Calculations on MnFe4B2P (space group I4/mcm) with r2SCAN yield a shear modulus of 121 GPa and a Young's modulus of 301 GPa.
With HSE06, we obtain for Sr2CaMoO6 (space group P21/c) a theoretical band gap of 3.79 eV. In experiments on Sr2CaMoO6 (P21/c), the band gap is 2.7 eV (powder, diffuse reflectance).
Calculations on La3CoZn (001) (space group P2_1/m) with r2SCAN yield a work function of 2.77 eV.
Calculations on Nd2Zn2Ga3 (space group Cmcm) (spin-orbit: if heavy) with r2SCAN yield a logarithmic mean energy of the phonons that couple in r2SCAN, with any correction for spin-orbit coupling of 10.9 meV, a London penetration depth without defects in r2SCAN, with any correction for spin-orbit coupling of 56 nm, a coherence length without defects in r2SCAN, with any correction for spin-orbit coupling of 311 nm, a spread of the superconducting gap over the Fermi surface in r2SCAN, with any correction for spin-orbit coupling of 29 % and a product of λ and the phonons' mean square energy in r2SCAN, with any correction for spin-orbit coupling of 99 meV².
With r²SCAN+rVV10, we obtain for CaRhAs2 (space group Pnma) a density of 6.11 g/cm³, an energy above competing phases of 52 meV/atom, a cohesive energy of 4.43 eV/atom and a states at Fermi level of 0.45 per eV per atom.
Calculations on zinc-blende GaSb (space group F-43m) with HSE06 yield a theoretical least direct gap of 0.86 eV. Measurements on it find a band gap of 0.68 eV (sphalerite, 298 K).
Calculations on ScMgSn (space group I4/mmm) with r2SCAN yield a shear modulus of 40 GPa and a Young's modulus of 100 GPa.
Calculations on Ag2MgSiS4 (space group I-42m) with r²SCAN, of the electrons alone, at long wavelengths yield a birefringence of 0.147 and a refractive index of 2.304.